DFT results

Formula; Symmetry; System; lab value; Functional; Remark; Result
intermetallic Ti2Co; I4/mmm, No. 139; [110] axis strained uniaxially by +2.4%; unstrained Ti2Co (Fd-3m): volume 12.70 Å³/atom (diffraction); DFT (r2SCAN); -; V/N 14.6 Å3/atom
Cd7S6Te; R-3m, No. 166; -; -; DFT (r2SCAN); -; mean density of states in a window of roughly ±0.4 eV centred on EF 0.092 states/eV per atom
intermetallic Ba5Mg; P-62m, No. 189; -; -; PET-OMat-S (machine-learned potential); -; formation energy per atom 0.07 eV atom⁻¹
chalcopyrite CuAlS2; I-42d, No. 122; -1% equibiaxial strain in (110); -; MACE-MPA-0 (machine-learned potential); -; "E_strained − E_unstrained 1.655 meV atom⁻¹; average of the two in-plane principal stresses (tension taken as positive) -1.413 GPa"
scandium aluminum indium nitride (Sc2Al3InN6); P1, No. 1; -; -; PET-OMAD-S (machine-learned potential); -; V/N 12.4 Å3/atom
Y2CoMnCSi2; Cm, No. 8; [001] axis strained uniaxially by -1%; -; SevenNet-0 (machine-learned potential); -; V/N 15.8 Å3/atom
lead zirconium tantalum oxide (Pb2ZrTaO6); Fm-3m, No. 225; -; -; DFT (r2SCAN); -; "Voigt-Reuss-Hill Poisson ratio ν_VRH 0.386; speed of sound (longitudinal, polycrystalline) 5.130 km/s; transverse elastic wave velocity in the polycrystal 2.209 km/s; Debye temperature from elastic wave velocities 309.3 K"
lead cadmium selenide (Pb3Cd2Se5); R-3m, No. 166; -; -; DFT (PBEsol); doubtful: the gap is so narrow that the bands may be inverted; average electron effective mass 0.16 m0
zirconium scandium nitride (Zr2ScN); P63/mmc, No. 194; -; -; SevenNet-0 (machine-learned potential); without LO-TO splitting; highest phonon wavenumber at q = 0 (without LO–TO splitting) 395 1/cm
ZnSiN2; R3m; on the lattice of ZnGeN2; -; PET-MAD-S 1.6 (machine-learned potential); without LO-TO splitting; highest phonon wavenumber at q = 0 (without LO–TO splitting) 952 1/cm
francium zinc cadmium arsenide (Fr2ZnCdAs2); P-6m2, No. 187; -; -; hybrid DFT (HSE06); -; formation energy per atom -0.41 eV atom⁻¹
Sc3As2Se; P-3m1, No. 164; [11-20] axis strained uniaxially by +0.5%; -; DFT (PBEsol); -; V/N 19.9 Å3/atom
intermetallic Mg5In; Amm2, No. 38; -; -; r²SCAN+SOC; -; formation energy per atom -0.05 eV atom⁻¹
Cs4KCuO2Te; P4/mmm, No. 123; -; -; DD-r²SCANH; -; calculated minimum vertical band gap 3.034 eV
intermetallic Ti4PtAl5; P4/mmm, No. 123; -; -; DFT (r2SCAN); -; V/N 15.7 Å3/atom
Xe; Fm-3m, No. 225; -; Xe (solid): band gap 9.28 eV (Wannier exciton series limit, exciton absorption spectra); HSE06+D3; -; calculated E_gap 7.38 eV
TeSeO4; Ima2, No. 46; -; -; mTASK; -; calculated minimum vertical band gap 4.255 eV
Pt2Cu2Mn; R-3m; -; -; HISS; not the ground state; "mean density of states in a window of roughly ±0.2 eV centred on EF 0.454 states/eV per atom; DOS spin polarization near EF -25.82 %; maximum site-projected spin moment 4.305 μB"
ScGeSbS4; R3m, No. 160; -; -; vdW-DF-C09; -; formation energy per atom -1.01 eV atom⁻¹
beryllium copper sulfide (BeCu4S5); R3m, No. 160; -1% equibiaxial strain in (11-20); -; PBEsol+DMFT; -; "maximum PM-phase persistent d-shell moment 0.031 μB; maximum equal-time d-shell moment 0.561 μB; quasi-particle mass in units of the bare band mass 1.037"
intermetallic ZrW2; P63/mmc, No. 194; in the unit cell of TiW2; -; DFT (r2SCAN); -; "mean nearest-neighbour (NN) spacing 2.749 Å; Zr-site bond length averaged over the 16 nearest neighbours 3.118 Å"
lithium uranium iron antimonide (LiUFe4Sb4); Cmmm, No. 65; -; -; PET-OMat-S (machine-learned potential); -; formation energy per atom 0.05 eV atom⁻¹
CHN5O3; Cc, No. 9; -; -; DFT-LDA; -; formation energy per atom -0.29 eV atom⁻¹
rubidium nickel oxide (Rb3NiO2); P42/mnm, No. 136; FM; -; hybrid DFT (HSE06); -; total magnetic moment per atom 0.17 μ_B/atom
titanium vanadium platinum sulfide (TiVPtS6); Cm, No. 8; -1% equibiaxial strain in (010); -; r²SCAN+D3(BJ); -; "length of lattice vector a 12.72 Å; unit-cell edge length b 3.406 Å; c lattice constant 7.952 Å; volumetric mass density 4.900 g cm⁻³; mean nearest-neighbour (NN) spacing 2.340 Å; shortest Ti–neighbor distance in the first coordination shell 2.344 Å"
lead oxide (PbO); Fm-3m, No. 225; in the unit cell of BaO; -; DFT (r2SCAN); -; "Voigt-Reuss-Hill Poisson ratio ν_VRH 0.260; speed of sound (longitudinal, polycrystalline) 2.798 km/s; transverse elastic wave velocity in the polycrystal 1.594 km/s; Debye temperature from elastic wave velocities 190.4 K"
α-BaCu2Se2; -; +2.4% equibiaxial strain in (001), other strain components zero; -; DFT (r2SCAN); -; average electron effective mass 0.17 m0
intermetallic Ca2Ag2AlSn3; Cm, No. 8; external pressure of 0.5 GPa; -; SevenNet-l3i5 (machine-learned potential); -; compression modulus 53 GPa
CuBi2S3F; P21/m, No. 11; -; -; PBEsol+D3; -; formation energy per atom -0.85 eV atom⁻¹
intermetallic NiCu2; Cmcm, No. 63; -; -; MACE-MPA-0 (machine-learned potential); -; V/N 11.6 Å3/atom
zirconium nickel germanide (ZrNi3Ge4); Pm, No. 6; -; -; DFT (r2SCAN); -; V/N 15.0 Å3/atom
Cs2CrClBr5; I4mm, No. 107; NM calculation; -; AM05; -; mean density of states in a window of roughly ±0.4 eV centred on EF 0.905 states/eV per atom